Simulation summary

Pt2NiAgCo8 (P2/m, no. 10), ε_[010] = +2%, uniaxial
functional: DFT (PBEsol)
theoretical band gap: 0.00 eV

RbPbCl3 (R-3, no. 148), under biaxial strain of +1.6% in the (11-20) plane
functional: HSE06 hybrid DFT
theoretical band gap: 4.69 eV

AuGaS2 (I-42d, no. 122)
functional: SCAN0
theoretical band gap: 1.80 eV

Sc5Co4Sn (P4/mmm, no. 123)
functional: HSE03
remark: doubtful: it relaxed to a cell whose proportions differ from the given one's by over 8%
theoretical band gap: 0.00 eV

CuIn3Sb2S2 (P-4m2, no. 115)
functional: WC
theoretical band gap: 0.00 eV

Mn2Co3NiAu2N (Fmm2, no. 42), under biaxial strain of -1.5% in the (001) plane
functional: PBEsol+DMFT
theoretical band gap: 0.00 eV

C4H5N3O5 (P-1), at 3 GPa
functional: HISS
theoretical band gap: 3.80 eV

Sr8Te3SeH8 (C2/m, no. 12)
functional: AM05
theoretical band gap: 1.67 eV

MnCrIr2 (P2/m, no. 10)
functional: optB88-vdW
theoretical band gap: 0.00 eV

ordered Hf2Zr0.5Ti0.5N2O3 (Cm, no. 8), at a pressure of 6 GPa
functional: HSE06 hybrid DFT
theoretical band gap: 3.48 eV

Pt2AgCu2 (I4mm, no. 107), at the lattice parameters of Co2AgCu2
functional: DFT (PBEsol)
theoretical band gap: 0.00 eV

C3H5As3O8 (Cmc21)
functional: HISS
theoretical band gap: 3.99 eV

Hf2TiSe6 (C2/m), +1% uniaxial strain along [010]
functional: HSE06+D3
theoretical band gap: 0.68 eV

Ti2ZrMoS8 (P2/m, no. 10), at the lattice parameters of Ti2ZrMoSe8
functional: mBEEF
theoretical band gap: 0.00 eV

beta-Sn, +2.25% shear, axes [110] and [001]
functional: mTASK
theoretical band gap: 0.00 eV
measured: unstrained Sn (I41/amd): band gap = 0 eV (a metal, no gap)

Pb3CdSe4 (Amm2), at 1 GPa
functional: DFT-LDA
remark: doubtful: the gap is so narrow that the bands may be crossed or inverted
theoretical band gap: 0.04 eV

HfZr3Mo2Si4 (Amm2), +1% biaxial strain in the (001) plane
functional: DFT (PBEsol)
theoretical band gap: 0.00 eV

Zn2Cd6S7Se (P3m1)
functional: GLLB-SC
theoretical band gap: 1.69 eV

scheelite-type CaMoO4
functional: SCAN
theoretical band gap: 3.75 eV
measured: band gap = 3.87 eV (powder, optical band gap)

MnAg3 (Pm-3m, no. 221)
functional: HSE06 hybrid DFT
remark: not the ground state
theoretical band gap: 0.00 eV

MnNi5Ga4 (P4/mmm, no. 123), at the lattice parameters of MnNi5Al4
functional: PBEsol+DMFT
theoretical band gap: 0.00 eV

Sn6AlGa2N3 (C2/m, no. 12)
functional: HISS+SOC
theoretical band gap: 0.00 eV

LaYSn2Sb2O12 (P31m, no. 157), under biaxial strain of +1.5% in the (0001) plane
functional: HSE06 hybrid DFT
theoretical band gap: 3.33 eV

ZnGa2Se4 (Fd-3m, no. 227)
functional: HSE06 hybrid DFT
theoretical band gap: 1.35 eV
measured: ZnGa2Se4 (defective stannite, I-42m): band gap = 2.44 eV (single crystal, 0 K, temperature-dependent optical absorption)